{"compound": "brookite TiO₂", "experiment": "volume 10.72 Å³/atom (diffraction)", "method": "PET-MAD-S 1.6 (machine-learned potential)", "average volume per atom [Å3/atom]": 10.7}
{"compound": "Ba₂LuPO₆", "space_group": "Fm3̄m", "system": "+1.6% biaxial strain in the (001) plane", "method": "DFT-HSE06", "average volume per atom [Å3/atom]": 12.8}
{"compound": "intermetallic SrGa₂", "space_group": "P6/mmm", "method": "vdW-DF2", "average volume per atom [Å3/atom]": 28.7}
{"compound": "Hg2Ge2P3As", "space_group": "C2", "method": "PET-MAD-S 1.6 (machine-learned potential)", "average volume per atom [Å3/atom]": 23.1}